LAK run on CoMnPd2 (Pmmm), +1% [001] uniaxial strain (remark: doubtful: the cells may be in different spin or electronic states, so their differences needn't come from the stated change) finished: net magnetic moment μ = 1.67 μ_B/atom
PET-MAD-S 1.6 (machine-learned potential) run on B4V3 (Immm), biaxial ε∥ = +1%, (010) plane finished: cell volume per atom = 8.6 Å3/atom [lab value: unstrained B4V3 (Immm): volume 8.62 Å³/atom (295 K, diffraction)]
r2SCAN run on TiTa3Nb2C3 (Cm), +2% biaxial strain in the (001) plane, other dimensions held finished: ⟨dNN⟩ = 2.176 Å, shortest Ta–neighbor distance in the first coordination shell = 2.163 Å, distance from tantalum to the furthest atom in its first coordination sphere = 2.232 Å
PBEsol run on α-elemental tin (Fd-3m), external pressure of 4 GPa finished: DOS(EF) = 0.027 states/eV per atom
r2SCAN run on SnReS4 (P2/m) finished: N(E) within ~0.2 eV of EF = 0.624 states/eV per atom
rVV10 run on AlBNP (P-6m2) (remark: doubtful: it relaxed to a cell whose proportions differ from the given one's by over 8%) finished: calculated electronic band gap = 0.48 eV
PBE run on BiLiTe2 (R3m) finished: hole effective mass (harmonic mean over directions) = 0.375 m0
PBE run on Ga3Al2PAs4 (R3m), -1% uniaxial strain along [0001] finished: average transverse strain = 0.189 %